Computed values

compound, symmetry, system, functional, remark, result, measured
monoclinic CrTi2O5, No. 9, -, r2SCAN+U, -, theoretical density 4.48 g/cm³, -
orthorhombic Na2SeO4, No. 70, -, PBE, -, theoretical density 3.06 g/cm³; decomposition energy (negative if stable) -117 meV per atom; cohesive energy (E_coh) 3.83 eV/atom, density 3.213 g/cm³ (orthorhombic)
GeSbI2, P-3m1, -, r2SCAN+rVV10, -, theoretical density 5.25 g/cm³; decomposition energy (negative if stable) 38 meV per atom; cohesive energy (E_coh) 2.65 eV/atom, -
rhombohedral YScSe2, No. 166, no spin, r2SCAN, -, atomic volume 22.1 Å^3/atom, -
orthorhombic Rb2CrF4, No. 64, -, r2SCAN+U, -, theoretical density 3.93 g/cm³; decomposition energy (negative if stable) 53 meV per atom, -
orthorhombic BaMgSnS4, No. 40, -, HSE06, -, calculated band gap 3.68 eV, -
Al2(CN2)3, C2/m, -, r2SCAN+D4, -, atomic volume 10.5 Å^3/atom, -
tetragonal LaFeO4, No. 141, -, PBE, -, theoretical density 4.68 g/cm³; decomposition energy (negative if stable) -54 meV per atom; cohesive energy (E_coh) 5.73 eV/atom, -
VO2(M1), No. 14, -, HSE06, -, HSE06 band gap 1.25 eV, "optical gap 0.6 eV (threshold of d-d transitions, optical absorption)"
cubic Sr2CrVO6, No. 225, -, r2SCAN+U, -, energy of the lowest non-ferromagnetic order relative to the ferromagnetic state -56.1 meV per magnetic atom, -
rhombohedral V2Be3Si, No. 166, -, r2SCAN, -, bulk modulus B0 186 GPa, -
hexagonal HfNbNi6, No. 187, -, r2SCAN, -, theoretical density 10.52 g/cm³; decomposition energy (negative if stable) 16 meV per atom; cohesive energy (E_coh) 5.46 eV/atom; DOS(EF) 0.52 per eV per atom, -
orthorhombic ScIr2B2, No. 70, no spin, r2SCAN, -, E_f -0.72 eV/atom, -
rhombohedral ErTmN2, No. 166, -, r2SCAN+rVV10, -, atomic volume 13.8 Å^3/atom, -
NiGa2O4, Imma, -, r2SCAN+U, -, atomic volume 10.1 Å^3/atom, -
hexagonal Cs3Zr2I9, No. 194, -, r2SCAN+rVV10, -, E_f -1.43 eV/atom, -
hexagonal ReOs, No. 187, -, PBE, -, E_f -0.08 eV/atom, -
cubic V6AlP, No. 200, -, PBE, -, atomic volume 13.1 Å^3/atom, -
hexagonal Ti5Si3, -, -, the RPA on formation and cohesion (on PBEsol's orbitals), from hcp Ti, RPA-calculated E_form -0.75 eV/atom, formation enthalpy -580 kJ/mol (298 K)
monoclinic POI2Br, No. 12, -, HSE06, -, calculated band gap 3.05 eV, -
TiPdSn, P-62m, -, r2SCAN, -, E_f -0.47 eV/atom, -
hexagonal Th2Os2I, No. 194, -, r2SCAN+rVV10, -, maximum atomic magnetic moment μ_max 0.08 Bohr magnetons; net magnetization 0.02 T; Fermi-level spin polarization magnitude 0.0 %, -
tetragonal Li4TiS4, No. 121, -, r2SCAN, -, E_f -1.50 eV/atom, -
double perovskite Sr2NiTeO6, C2/m, -, r2SCAN+U, -, atomic volume 12.4 Å^3/atom, volume 12.33 Å³/atom (diffraction)